Simulation summary

optB86b-vdW predicts that L12 Cu$_{3}$Pt has a formation enthalpy of -0.1 eV/atom. Measurements on it find a formation enthalpy of -0.112 eV per atom.
HSEsol predicts that NaI in Fm-3m has an optical dielectric constant of 3.24. When it is measured, the electronic permittivity is 2.91 (NaCl structure, square of refractive index).
r2SCAN+D4 gives orthorhombic europium manganite a V/N of 11 Å³/atom. In the lab, EuMnO3 (Pnma) shows a volume of 11.67 Å³/atom (diffraction).
r2SCAN+rVV10 gives calcium magnesium silicide (CaMgSi) in #62 a formation enthalpy of -0.5 eV/atom.